First-principles data

When BiAlPAs (P3m1) is calculated with PBE+D3(BJ), the density of states within about 0.4 eV of the Fermi level is 0.285 states/eV per atom.
When Pb8C5Ge3 (Pm) (at 10 GPa) is calculated with RPBE, the density of states within about 0.4 eV of the Fermi level is 0.329 states/eV per atom.
When InNaO (P4/mmm) is calculated with PBE+U+D3(BJ), the density of states within about 0.4 eV of the Fermi level is 0.231 states/eV per atom.
When FePtPd6 (Cmcm) is calculated with r2SCAN, the density of states within about 0.4 eV of the Fermi level is 0.921 states/eV per atom, the spin polarisation near the Fermi level is -39.36 % and the largest spin moment on one atom is 3.574 μB.
We ran rSCAN on C14 TiMn2 (uniaxial strain ∥ [1-100]: -1.5%) and found that its density of states within about 0.4 eV of the Fermi level is 1.182 states/eV per atom.
When Hf3VO8 (C2/m) (+3% uniaxial strain along [010], other dimensions held) is calculated with PBEsol (remark: doubtful), the density of states within about 0.4 eV of the Fermi level is 0.263 states/eV per atom, the spin polarisation near the Fermi level is 98.75 % and the energy relative to the unstrained cell is 13.41 meV/atom.
We ran LDA on NbTi3O8 (Pmm2) ((100) in-plane biaxial strain of +4.5%) and found that its density of states within about 0.4 eV of the Fermi level is 0.520 states/eV per atom.
When SrCaNi5Zn5 (Cmm2) (uniaxial strain ∥ [100]: -1.5%) is calculated with PBE, the density of states within about 0.4 eV of the Fermi level is 0.573 states/eV per atom, the energy relative to the unstrained cell is 1.284 meV/atom and the uniaxial stress, positive in tension is -1.545 GPa.
When Ti2NbMoS8 (C2/m) (+1% equibiaxial strain in (100), other strain components zero) is calculated with PBEsol, the density of states within about 0.4 eV of the Fermi level is 0.483 states/eV per atom, the energy relative to the unstrained cell is 1.147 meV/atom and the mean in-plane stress, positive in tension is 1.334 GPa.
When VSnTe4 (P-3m1) is calculated with PBE+D3(BJ), the density of states within about 0.4 eV of the Fermi level is 0.750 states/eV per atom, the spin polarisation near the Fermi level is 43.47 % and the largest spin moment on one atom is 1.514 μB.
We ran r2SCAN on NaPb5 (P-42_1m) (in the unit cell of NaSn5) and found that its density of states within about 0.4 eV of the Fermi level is 0.450 states/eV per atom.
When TaNbC2 (P-6) (+1.5% biaxial strain in the (0001) plane) is calculated with LDA, the density of states within about 0.4 eV of the Fermi level is 0.557 states/eV per atom, the energy relative to the unstrained cell is 5.503 meV/atom and the mean in-plane stress, positive in tension is 4.838 GPa.
When WSn3Se8 (P-3m1) is calculated with rev-vdW-DF2, the density of states within about 0.4 eV of the Fermi level is 0.290 states/eV per atom.
When CrSb2 (orthorhombic marcasite, Pnnm) is measured, the ordered moment is 1.9 μB (for Cr, neutron diffraction). When CrSb2 (Pnn2) is calculated with PBE, the density of states within about 0.4 eV of the Fermi level is 0.328 states/eV per atom and the largest spin moment on one atom is 2.320 μB.
When LiAuSb (P42/mmc) is calculated with PBEsol, the density of states within about 0.4 eV of the Fermi level is 0.390 states/eV per atom.
We ran r2SCAN on Ti2TaVS8 (Cmm2) and found that its density of states within about 0.4 eV of the Fermi level is 0.377 states/eV per atom, its spin polarisation near the Fermi level is 62.81 % and its largest spin moment on one atom is 1.478 μB.
When BaMg14Ga (Amm2) is calculated with r2SCAN, the density of states within about 0.4 eV of the Fermi level is 0.451 states/eV per atom.
We ran PBE on NaNbOH3 (P-1) (under 3 GPa) and found that its density of states within about 0.4 eV of the Fermi level is 0.159 states/eV per atom.
We ran PW91 on SnGeSe4 (P2_1/c) (under uniaxial strain of +1.6% in the [010] direction, other dimensions fixed) (remark: doubtful) and found that its density of states within about 0.4 eV of the Fermi level is 0.200 states/eV per atom.
When HfMoTe4 (Pm) (in the unit cell of WMoTe4) is calculated with PBE, the density of states within about 0.4 eV of the Fermi level is 0.393 states/eV per atom.
When a 2D form of LiF2 (in the unit cell of AgF2) is calculated with PBE+U, the density of states within about 0.4 eV of the Fermi level is 0.216 states/eV per atom.
We ran LDA on Ti4S6TeSe (Pm) and found that its density of states within about 0.4 eV of the Fermi level is 0.309 states/eV per atom.
We ran WC on HfZr2N3 (P-3m1) (+2.4% uniaxial strain along [11-20]) and found that its density of states within about 0.4 eV of the Fermi level is 0.322 states/eV per atom.
We ran r2SCAN on HgSn2ZnO4 (P4/nmm) and found that its density of states within about 0.4 eV of the Fermi level is 0.174 states/eV per atom.
We ran AM05 on PbRuO4 (Cmmm) and found that its density of states within about 0.4 eV of the Fermi level is 0.484 states/eV per atom and its largest spin moment on one atom is 1.276 μB.
When HfMoN2 (P3m1) is calculated with LDA, the density of states within about 0.4 eV of the Fermi level is 0.394 states/eV per atom.
When W2MoN3 (R3) (+1.6% biaxial strain in the (0001) plane, other dimensions held) is calculated with PBEsol, the density of states within about 0.4 eV of the Fermi level is 0.691 states/eV per atom, the energy relative to the unstrained cell is 9.390 meV/atom and the mean in-plane stress, positive in tension is 8.718 GPa.
We ran PBEsol on Mg2Cu (P6_222) and found that its density of states within about 0.4 eV of the Fermi level is 0.330 states/eV per atom.
When Cu6SeTe5 (P3m1) (under 1.5 GPa) is calculated with PBE, the density of states within about 0.4 eV of the Fermi level is 0.363 states/eV per atom.
When ThVB4 (Cmmm) is calculated with BLYP, the density of states within about 0.4 eV of the Fermi level is 0.272 states/eV per atom.
When MgNiCr4O8 (F-43m) is calculated with PBEsol (remark: doubtful), the density of states within about 0.4 eV of the Fermi level is 0.599 states/eV per atom and the spin polarisation near the Fermi level is 16.45 %.
We ran vdW-DF-cx on TaWMo2Se8 (Pmm2) ((010) in-plane biaxial strain of +1.5%) and found that its density of states within about 0.4 eV of the Fermi level is 0.239 states/eV per atom.